Formula; Symmetry; expt.; Functional; Remark; Result
a-Al2O3 with a Pt3Cd metal gate; -; -; r2SCAN with HSE06 band edges; "a learned potential made the glass; doubtful"; hole barrier height 3.58 eV
trigonal La2O2Se(0001) with a cubic PbS(111) overlayer; -; -; r2SCAN+rVV10; -; "ideal work of separation 0.399 J/m2; shortest film–substrate distance 3.12 Å; interfacial dipole shift 0.0988 eV"
Pb2TeSe; #166; PbSe0.5Te0.5 (alloy, Fm-3m): band gap 0.3 eV (300 K, optical gap); hybrid DFT (HSE06); -; calculated E_g 0.94 eV
rhombohedral Bi2Te3(0001) with a rhombohedral Ca2AsI(0001) overlayer; -; -; r2SCAN+rVV10; -; "ideal work of separation 0.158 J/m2; shortest film–substrate distance 3.96 Å; interfacial dipole shift -0.175 eV"